Within r2SCAN meta-GGA, Sr4CoSbO8 (Cmmm) is found to have a volume per atom of 14.1 Å³/atom. CuCr2O4 (I41/amd) was studied in HSE06 hybrid DFT, where its volume per atom equals 10.1 Å³/atom. As measured, it has a volume of 10.10 Å³/atom (293 K, diffraction). Within r2SCAN meta-GGA, G-phase Ti₆Ni₇Al₁₆ is found to have a volume per atom of 13.9 Å³/atom. CaTeF₆ (No. 225) was studied in r2SCAN meta-GGA, where its volume per atom equals 20.3 Å³/atom. Within r2SCAN meta-GGA, TaBeGa (No. 12) is found to have a volume per atom of 13.2 Å³/atom. Within r2SCAN meta-GGA, LaScGe (No. 139) is found to have a volume per atom of 26.1 Å³/atom. CsLiZn₃O₄ (No. 8) was studied in r2SCAN meta-GGA, where its volume per atom equals 13.2 Å³/atom. Within r2SCAN+U+rVV10, Co₃Al₂Si₃O₁₂ garnet is found to have a volume per atom of 9.3 Å³/atom. As measured, it has a volume of 9.40 Å³/atom (diffraction).